Calculated properties

- VCl2 [C2/m]: r²SCAN0 net magnetization 0.00 μ_B/atom
- HfTiSe4 [P-3m1]: vdW-DF-C09 density of states N(E) averaged over approximately E_F ± 0.2 eV 0.159 states/eV per atom
- ZnCdAsI [R3m]: LDA (remark: without LO-TO splitting) highest Γ-point phonon frequency 272 cm^-1
- ZrHfO4 [Cmmm], [001] axis strained by +3%, remaining dimensions unchanged: GW (G0W0 from PBEsol) computed smallest direct gap 5.131 eV
- Ga2AlAu3S3Se3 [Cm]: rVV10 formation energy -0.34 eV atom⁻¹
- GaInCdS4 [P222]: PBEsol+D3(BJ) volume 22.6 A^3/atom [observed: GaInCdS4 (P3m1): volume = 24.13 Å³/atom (diffraction)]
- Fe4N [P-43m]: LDA cell length a 3.631 Å, D_calc 8.232 g/cc, ⟨d_NN⟩ 1.750 Å [observed: a = 3.795 Å (cubic); Fe4N (roaldite, γ', Pm-3m): density = 7.21 g/cm³]
- rock-salt MnO [Fm-3m]: PBEsol (remark: not the ground state) D_calc 5.766 g/cc, ⟨d_NN⟩ 2.170 Å, cell length a 4.339 Å, average nearest-neighbor distance at the 6-coordinate Mn site 2.170 Å [observed: density = 5.37 g/cm³ (cubic, 298 K), a = 4.43 Å (rock salt, powder, 293 K, paramagnetic)]
- Sn5Ge3C2 [Cm]: PBE+D3(BJ) computed VBM–CBM gap 0.00 eV
- Ti2WTa4C7 [Cm], (001) in-plane biaxial strain of -2.4%: r²SCAN (remark: doubtful: the average over energy may be far from the value at the Fermi level itself, and can even change the other way) density of states N(E) averaged over approximately E_F ± 0.4 eV 0.299 states/eV per atom
- AlGa3P2As2 [Cm], uniaxially strained by -1.5% along [001]: HSEsol computed VBM–CBM gap 1.88 eV
- Al3Cu4 [C2/m], (001) in-plane biaxial strain of +2%: EAM (force field) volume 13.0 A^3/atom
- In2PSb [R3m]: SevenNet-l3i5 (machine-learned potential) Voigt–Reuss–Hill shear modulus 18.90 GPa, VRH-averaged elastic modulus E 49.48 GPa, C11 68.26 GPa, C12 29.95 GPa, C13 27.98 GPa, C33 80.48 GPa
- willemite-II Si3N4 [I-43d]: HSE06 computed VBM–CBM gap 5.53 eV [observed: Si3N4 (amorphous): band gap = 5.0 eV (approximate value)]
- CuAu-I ordered GaInAs2 [P-4m2]: PBE (remark: doubtful: the run may have ended in a false, metastable or unconverged electronic or spin state) longitudinal sound velocity v_l (polycrystalline) 4.205 km/s, polycrystalline shear wave velocity 2.355 km/s, Debye temperature derived from elastic moduli 261.3 K
- InNaI2O6 [Pc], in the NaLiI2O6 lattice: PBEsol ⟨d_NN⟩ 1.977 Å, average nearest-neighbor distance at the 4-coordinate In site 2.119 Å
- AlGa2NAs2 [P3m1]: PBE formation energy -0.23 eV atom⁻¹
- InRbS2 [P6_3/mmc]: MACE-MPA-0 (machine-learned potential) formation energy -0.87 eV atom⁻¹
- 10H-SiC [P3m1], uniaxially strained by -2% along [0001]: SevenNet-0 (machine-learned potential) ΔE vs. the undeformed cell 5.147 meV per atom, uniaxial stress (+ tensile, − compressive) -7.889 GPa
- VYSr2O6 [Fm-3m]: PBEsol formation energy -3.01 eV atom⁻¹
- Cr2TiSi6 [C222]: rSCAN (remark: doubtful: it includes the strain energy of another functional's geometry) formation energy -0.27 eV atom⁻¹
- VMn3Na2O8 [R-3m], at 4 GPa: LDA computed VBM–CBM gap 0.00 eV
- Al2GaInO6 [Cm], +4.5% biaxial strain parallel to (100), zero out-of-plane strain: HSE06@PBE computed smallest direct gap 4.023 eV
- MgZnAl4S8 [F-43m]: MACE-MPA-0 (machine-learned potential) formation energy -1.10 eV atom⁻¹
- SnGe3Si2N8 [Pm], uniaxially strained by -0.5% along [100]: PBEsol maximum distance from Si to its first-shell neighbors 1.806 Å, ⟨ε_⊥⟩ 0.121 %
- Co2MgCd3O6 [P31m]: r²SCAN (remark: not the ground state) volume 13.9 A^3/atom
- GeBiSbSe4 [I-4m2]: PBEsol formation energy -0.20 eV atom⁻¹
- Zr8CN7 [C2/m], [100] axis strained by +3.6%, remaining dimensions unchanged: optB88-vdW computed VBM–CBM gap 0.00 eV
- HfZrCl8 [P2]: r²SCAN+D3(BJ) (remark: doubtful) directionally averaged hole effective mass (harmonic mean) 1.947 mₑ
- Ca3LaTa3O12 [R3m]: PBEsol directionally averaged hole effective mass (harmonic mean) 1.347 mₑ
- GaInSb2 [P3m1], [11-20] axis strained by -3.6%, remaining dimensions unchanged: PBEsol ⟨d_NN⟩ 2.663 Å, shortest Ga nearest-neighbour distance 2.633 Å, maximum distance from Ga to its first-shell neighbors 2.673 Å
- WGa2B2 [Imm2]: PET-OMat-S (machine-learned potential) volume 12.7 A^3/atom